Computed values

At the HSE06+D3(BJ) level, an isolated sheet of Bi3SbTe6 (Cm) (number of layers: 2) shows a theoretical smallest direct gap of 0.815 eV.
According to GLLB-SC, K2ClI (R-3m) has a theoretical smallest direct gap of 7.434 eV.
At the HSE06 level, the (11-20) surface of In3Ga2As3Sb2 (R3m) (8.6 Å film) shows a theoretical smallest direct gap of 1.420 eV.
At the WC level, the (0001) facet of GaAlO3 (R-3) (film thickness 17.9 Å) shows a theoretical smallest direct gap of 3.537 eV. Measurements on GaAlO3 (alloy, R-3c) find a band gap of 6.45 eV (film, XPS energy-loss onset).
According to WC, the (10-10) facet of wurtzite cadmium selenide (P63mc) (film thickness 11.4 Å) has a theoretical smallest direct gap of 1.103 eV. When bulk CdSe (hexagonal, P63mc) is measured, the band gap is 1.75 eV (293 K).
According to HSE06@PBE, an isolated sheet of ordered In0.5Ga0.5S (P63mc) (number of layers: 2) has a theoretical smallest direct gap of 2.292 eV.
According to PBEsol, the (11-20) facet of Bi2Te3-type indium(III) telluride (R-3m) (film thickness 4.3 Å) has a theoretical smallest direct gap of 1.024 eV. In the lab, bulk In2Te3 (F-43m) shows a smallest direct gap of 1.14 eV (298 K).
At the LDA (VWN) level, an isolated sheet of bismuth tellurochloride (P63mc) (number of layers: 3) shows a theoretical smallest direct gap of 0.253 eV. As measured, bulk BiTeCl (polar hexagonal layered, P63mc) has a band gap of 0.7 eV (optical spectroscopy).
At the r2SCAN level, the (11-20) facet of WSiC2 (R3m) (film thickness 6.2 Å) shows a theoretical smallest direct gap of 0.414 eV.
At the LDA (VWN) level, an isolated sheet of CdI2-type nickel dioxide (number of layers: 3) shows a theoretical smallest direct gap of 1.082 eV.
According to r2SCAN, the (11-20) facet of Sn4GeSeTe4 (R3m) (film thickness 4.3 Å) has a theoretical smallest direct gap of 1.140 eV.
At the HSE06@PBE level, the (001) facet of stannous fluoride (P41212) (film thickness 10.6 Å) shows a theoretical smallest direct gap of 4.369 eV.